First-principles data

SmThPo₆ (space group Amm2) by r2SCAN+D4 → formation energy from the elements -0.92 eV atom⁻¹
lithium zinc orthogermanate (space group Pc) by r2SCAN+rVV10 → formation energy from the elements -2.07 eV atom⁻¹
(102)-oriented MnFe₄ surface (space group Fmmm) by r²SCAN → workfunction 3.78 eV
CaSc16Al47 (space group I4/mmm) by r²SCAN → magnetic moment 0.00 Bohr magnetons per atom
DyCrSe₃ (space group Pnma) by r2SCAN+rVV10 (remark: 4f moments left out; the magnetic order is undecided) → magnetic moment 0.00 Bohr magnetons per atom
strontium zincate (space group P3₁21) by r²SCAN → bulk modulus B 102 GPa
Zr2ZnN (space group P63/mmc), (0001) surface, sites: 1 by RPA, on RPBE's structures → RPA adsorption energy of H -1.43 eV
strontium tellurite (space group P2₁/m) by HSE → HSE06 minimum same-k energy spacing from the lowest conduction band to the next near the conduction band minimum (up to 5 eV) 1.56 eV
Ti₃AuN (space group Pm3̄m) by GGA-PBEsol (remark: the magnetic order is undecided) → largest atomic magnetic moment 0.10 μB, magnetization 0.08 T, spin polarization ratio at the Fermi energy (absolute value) 34 %, energy advantage of parallel spin alignment over the best alternative arrangement 1 meV per magnetic atom
BaMg₆Si₂ (space group C2/m) by r²SCAN → bulk modulus B 40 GPa
BiCu₁₆P₁₅N₃₂ (space group I4̄) by r2SCANh → formation energy from the elements -0.21 eV atom⁻¹
VSi (space group Fm3̄m), spin-paired calculation by r²SCAN → V/N 14.4 Å^3/atom
Zn₄BeS₅ (space group I4̄m2) by the study of doping limits (r2SCAN+rVV10, against HSE06's band edges) → n-type doping limit below the conduction band minimum 0.83 eV, p-type Fermi-level pinning energy above the valence-band maximum -0.28 eV
(010)-oriented Cu₂GeSe₂S surface (space group Imm2) by r²SCAN → r2SCAN molecular adsorption energy of CO₂ -0.14 eV
tellurium(IV) fluoride (space group P2₁2₁2₁) by r2SCAN+rVV10 → V/N 14.2 Å^3/atom [measured: volume = 16.07 Å³/atom (diffraction)]
KBaMg2Si2 (space group P4mm) by r²SCAN → magnetic moment 0.00 Bohr magnetons per atom
Ni2ZnSi (space group Fm-3m) by r²SCAN → magnetic moment 0.00 Bohr magnetons per atom
cubic indium monophosphide (space group F4̄3m) by r²SCAN → bulk modulus B 69 GPa [measured: bulk modulus = 71 GPa (cubic)]
Sc₂SBr₂ (space group R3̄m) by optB86b-vdW → sliding energy barrier 1.02 meV/Å², interlayer slip barrier (harder-to-shear interface if there are two) 1.02 meV/Å²
NbGa₂ (space group I4₁/amd) by r²SCAN → bulk modulus B 139 GPa
HfZrCN (space group R3m) by r2SCAN+rVV10 → V/N 12.2 Å^3/atom
ScAl₂B₆ (space group P6/mmm) by r2SCAN+rVV10 → crystal density 3.39 g/cm^3, energy relative to the most stable decomposition products 36 meV atom⁻¹, cohesive energy per atom 5.85 eV atom⁻¹, DOS at E_F 0.18 per eV per atom
chalcopyrite copper aluminum selenide, face: (1 1 0) by a search for surface states (r2SCAN) → theoretical energy range of the band gap covered by surface states 0.00 eV, theoretical in-gap extent of occupied surface states above the bulk VBM 0.00 eV, theoretical band gap narrowing due to unoccupied surface states 0.00 eV
Mg2NiGe2 (space group C2/m) by r²SCAN → formation energy from the elements -0.29 eV atom⁻¹
Nb₁₄Al₂₈C₃₅N (space group R3), spin-paired calculation by r²SCAN → V/N 11.1 Å^3/atom
Cu₂BeSiS₄ (space group I4̄) by r2SCAN+rVV10 → magnetic moment 0.00 Bohr magnetons per atom
LaFe₄Al₈ (space group I4/mmm) by r²SCAN → bulk modulus B 107 GPa
Ba9Y2Si6O24 (space group R-3) by HSE → theoretical energy gap 6.34 eV
zinc blende indium monoarsenide (space group F4̄3m), Hᵢ defect by a hydrogen-like model (on r2SCAN+rVV10's band mass) (remark: a hydrogen-like estimate) → deepest defect level measured from the nearest band edge 0.00 eV, donor ionisation energy (E_C − E_D) 0.00 eV
Ti₁₆N₁₅ (space group Im3̄m), spin-paired calculation by r²SCAN → crystal density 5.35 g/cm^3, cohesive energy per atom 6.64 eV atom⁻¹, DOS at E_F 0.471 per eV per atom
SmTaB₄ (space group P6/mmm) by r2SCAN+rVV10 → elongation of the Wulff polyhedron 1, flatness of the Wulff construction 1.08, fractional area of the dominant set of symmetry-equivalent faces on the Wulff polyhedron 35 %, area-averaged γ of the equilibrium crystal shape (ECS) 2.77 J m⁻², E_form (5 nm NP) -0.529 eV atom⁻¹, Wulff crystal sphericity 0.97
LaWBO₆ (space group P2₁) by r2SCAN+U → crystal density 6.18 g/cm^3, energy relative to the most stable decomposition products 3 meV atom⁻¹